Computed values

DFT-HSE06 run on SbSiTe3 (R-3, #148) finished: calculated smallest direct band-gap energy Eg,dir = 1.13 eV; vs expt.: band gap = 0.6 eV (powder, optical absorption edge)
DFT-HSE06 run on Ba3(AsO4)2 (R-3m, #166) finished: calculated smallest direct band-gap energy Eg,dir = 6.57 eV
DFT-HSE06 run on In3AlP4 (I-42m, #121) finished: calculated smallest direct band-gap energy Eg,dir = 2.00 eV, density ρ = 4.24 g/cm3, signed distance to the hull of all other phases (positive above) = 5 meV/atom; vs expt.: In3AlP4 (alloy, P63mc): band gap = 2.05 eV (nanostructure, 300 K, cathodoluminescence)
DFT-HSE06 run on Ag3Cu3P2S8 (P1) finished: calculated smallest direct band-gap energy Eg,dir = 2.50 eV; vs expt.: Ag1.5Cu1.5PS4 (alloy, Pmn21): band gap = 2.37 eV (diffuse reflectance)